DFT results

| crystal | space group | system | method | remark | result | observed |
|---|---|---|---|---|---|---|
| keithconnite (Pd$_{20}$Te$_7$) | - | - | r2SCAN+SOC | doubtful: it includes the strain energy of another functional's geometry | formation energy -0.3 eV per atom | - |
| Sn$_2$Ni$_2$Cu$_3$In | C2/m | - | PET-OMat-S (machine-learned potential) | - | volume 16 Å³ per atom | - |
| Pt$_3$Rh | Fmmm | - | MACE-MPA-0 (machine-learned potential) | - | shear modulus (Hill average) 74.18 GPa; Young's modulus (Hill average) 202.3 GPa; elastic constant C11 316.1 GPa; elastic constant C12 212.7 GPa; elastic constant C13 213.4 GPa; elastic constant C33 314.4 GPa | Pt3Rh (alloy, Fm-3m): Young's modulus 201.3 GPa (compiled from Darling) |
| Zn$_3$Mg$_2$SSe$_4$ (11$\bar{2}$0) | R3m | thickness t = 6.0 Å | EV93 | - | electron affinity 2.9 eV | - |
| Al | P4$_1$32 | Ge$_{\mathrm{Al}}$ defect (site 1 of 2), 1/40 substitution | DFT (PBEsol) | doubtful | density of states within about 0.4 eV of the Fermi level 0.390 states/eV per atom | - |
| ilmenite-type SnZnO$_3$ | - | - | r2SCAN0 | - | theoretical widest gap near the Fermi level 4.743 eV; theoretical gap between filled and empty levels 4.743 eV | optical gap 3.7 eV (at an unstated temperature, by optical absorption) |
| Pd$_3$Co$_5$ | I4/mmm | - | PET-OMat-S (machine-learned potential) | - | formation energy 0.1 eV per atom | - |
| ZnCuBa$_2$ (11$\bar{2}$0) | R3m | thickness t = 4.5 Å | vdW-DF | - | density of states within about 0.2 eV of the Fermi level 0.606 states/eV per atom | - |
| high-pressure clinoenstatite (MgSiO$_3$) | C2/c | C$_{\mathrm{Si}}$ defect, with 12.5% carbon | DFT (PBEsol) | - | theoretical widest gap near the Fermi level 4.668 eV; theoretical gap between filled and empty levels 4.668 eV | undoped MgSiO3 (enstatite, Pbca): band gap 8.8 eV (300 K, normal-incidence specular reflectance) |
| Mo$_4$Zr | I4/m | - | DFT (PBEsol) | - | volume 16 Å³ per atom | - |
| Mo$_3$Nb$_2$Ti | Amm2 | - | PET-MAD-S 1.6 (machine-learned potential) | - | shear modulus (Hill average) 51.97 GPa; Young's modulus (Hill average) 140.0 GPa; Poisson's ratio (Hill average) 0.347; longitudinal speed of sound in a polycrystal 5.057 km/s; transverse speed of sound in a polycrystal 2.446 km/s; elastic Debye temperature 320.7 K | - |
| FeMnAs (110) | F$\bar{4}$3m | thickness t = 9.6 Å | MS-PBEl | doubtful | work function 4.2 eV | - |